Computed values

In the lab, TaPt2 (Cmcm) shows a volume of 15.90 Å³/atom (diffraction). PET-OMAD-S (machine-learned potential) gives orthorhombic TaPt2 in Immm a volume of 15.6 A^3/atom.

PET-OMAD-S (machine-learned potential) gives rhombohedral In3Ga2As4Sb in R3m (pressurized to 4.5 GPa) a volume of 25.3 A^3/atom.

LDA predicts that GeO in Fm-3m has a volume of 12.6 A^3/atom.

LAK predicts that AuAl in P-6m2 has a volume of 19.2 A^3/atom.